First-principles data

[rSCAN] zinc-blende NbN: theoretical band-gap energy = 0.00 eV; vs experiment: NbN (δ, cubic, Fm-3m): band gap 0 eV (a metal, no gap)
[WC] Ta₃VSe₁₀ [Amm2, No. 38]: mean atomic volume = 31.9 Å3/atom
[SevenNet-l3i5 (machine-learned potential)] CoCu [R-3m, No. 166]: enthalpy of formation = 0.12 eV atom⁻¹
[PET-OMat-S (machine-learned potential)] Ni6SiGe2 [P-6]: mean atomic volume = 11.7 Å3/atom
[PBEsol] InGaTe2, sheet: mean distance to the closest neighbouring atom = 2.678 Å, thickness between the outermost atoms = 5.286 Å, lattice constant a = 4.164 Å, average distance from the Te site to its 3 nearest neighbors = 2.755 Å
[r2SCAN] SnS₂O₆ [Pa-3, No. 205]: CBM effective mass = 0.38 mₑ
[PBE] PtAuIn₂Ge₂ [R-3m, No. 166]: lattice constant a = 4.374 Å, lattice constant c = 23.93 Å, crystal density = 9.636 g cm⁻³, mean distance to the closest neighbouring atom = 2.725 Å, shortest bond length from In to its first coordination sphere = 2.763 Å, maximum first-shell In–neighbour separation r_max = 3.518 Å
[LDA] GeSiO₄ [Pc, No. 7]: CBM effective mass = 0.52 mₑ
[LAK] Ti3Co3Ge2Si [P-6]: density of states within about 0.2 eV of the Fermi energy = 0.664 states/eV per atom
[PET-MAD-S 1.6+D3(BJ) (machine-learned potential)] 2H-SnS₂ [P-3m1, No. 164]: mean atomic volume = 22.9 Å3/atom
[LDA] Ge₂SnSiO₈ [P1, No. 1]: theoretical band-gap energy = 3.31 eV
[PBE+D3(BJ)] P₄S₃Se₃ [Cm, No. 8], -2.4% biaxial strain in the (001) plane: energy difference ΔE with respect to the unstrained lattice = 7.712 meV/atom, mean in-plane normal stress in the tension-positive convention = -2.494 GPa
[PBE+rVV10L] InBi [Pmmn, No. 59]: mean atomic volume = 30.0 Å3/atom; vs experiment: InBi (P4/nmm): volume 29.88 Å³/atom (diffraction)
[PBEsol] KBC₇ [Amm2, No. 38]: mean atomic volume = 13.0 Å3/atom
[PET-OMat-S (machine-learned potential)] Fe₂AsBr [R-3m, No. 166] (remark: without LO-TO splitting): highest phonon wavenumber at q = 0 (without LO–TO splitting) = 287 cm⁻¹
[PBEsol+D3] Sb₄S₃Se₃ [Pmc2₁, No. 26], +2.4% uniaxial strain along [001]: CBM effective mass = 0.37 mₑ